Formula; Symmetry; Case; Method; Remark; Result; lab value
C1 Si7(11-20); #156; 3.6 Å film; WC; -; CBM depth below vacuum 4.31 eV; -
O2 S1 Zn3; #36; -; PBE; -; "cell length a 10.44 Å; lattice parameter b 5.970 Å; lattice parameter c 5.619 Å; density 4.936 g cm⁻³; nearest-neighbor distance averaged over all atoms 2.071 Å; average bond length from S to its 4 closest atoms 2.344 Å"; -
Cd2 Se1 Te1(11-20); #160; 6.7 Å film; PBEsol; -; "nearest-neighbor distance averaged over all atoms 2.633 Å; separation of the film's two opposite outermost atomic planes 4.999 Å; minimum nearest-neighbour distance 2.568 Å"; -
Al4 Cu1 Ir1; #166; neutral copper vacancy, 24-atom cell, from the pure elements; r2SCAN; -; energy of formation 1.46 eV; -
stishovite (SiO2); P42/mnm; (110) surface, 8.9 Å film; PBE; -; theoretical smallest valence-to-conduction band gap at the same k-point 3.575 eV; bulk SiO2 (P42/mnm): optical gap = 8.75 eV (single crystal, 290 K, optical absorption threshold)
PtPdSe4; P21/c; (001) surface, 8.9 Å film; PBE; doubtful: it includes the strain energy of another functional's geometry; surface energy per unit area 0.49 J/m^2; -
Li4La4Si5Ge; Cm; -; HSE06; doubtful: it includes the strain energy of another functional's geometry; mixing enthalpy with respect to Cmcm Li2La2Ge3 and Cmcm Li2La2Si3 8.865 meV atom⁻¹; -
Mg3CdZn4O8; Pm; neutral O vacancy (site 4 of 6), 32-atom cell, from the pure elements; MACE-MPA-0 (machine-learned potential); -; energy of formation 4.11 eV; -
As1 Ga3 P1 Sb1; #156; neutral copper interstitial, 24-atom cell, from the pure elements; SevenNet-0 (machine-learned potential); -; energy of formation 0.89 eV; -
Ag1 Co1(11-20); #187; 5.3 Å film; PET-OMat-S (machine-learned potential); -; surface energy per unit area 1.00 J/m^2; -
zincblende SnGe(110); -; 11.0 Å film, hydrogen-capped; PBE; -; CBM depth below vacuum 4.19 eV; -
TaWSi4; -; (010) film, about 8 Å thick ({001} on the underlying tetragonal axes), with As for the outermost Si; PBE; -; theoretical bandgap energy 0.00 eV; -
Al2 Ga1 In1 O6; #8; -; HSE06; -; theoretical bandgap energy 3.88 eV; -
Hf3ZrO8; Pmm2; neutral O vacancy (site 5 of 6), 24-atom cell, from the pure elements; PBE; -; energy of formation 6.08 eV; -
C3 Mo2 W1(010); #8; 7.2 Å film; r2SCAN; -; "nearest-neighbor distance averaged over all atoms 2.115 Å; separation of the film's two opposite outermost atomic planes 5.659 Å; minimum nearest-neighbour distance 2.030 Å"; -
InGa2Al2Sb5; R3m; (11-20) surface, 8.8 Å film; r2SCAN; -; ionization potential (IP) 4.91 eV; -